DFT results

- Sc3V3N8 (space group P-6): DFT (LDA) calculated band gap 0.54 eV
- PbSc2ZrO6 (space group R32): DFT (r2SCAN) calculated band gap 2.80 eV
- cubic SrTiO3 (space group Pm-3m): AM05 electron effective mass 0.54 electron masses; vs experiment: electron mass = 1.5 mₑ (a cyclotron mass, at a low temperature, by quantum oscillations, on electron-doped single crystals)
- La2VMoN4 (space group P-6m2): rSCAN density of states within about 0.2 eV of the Fermi level 0.382 states/eV per atom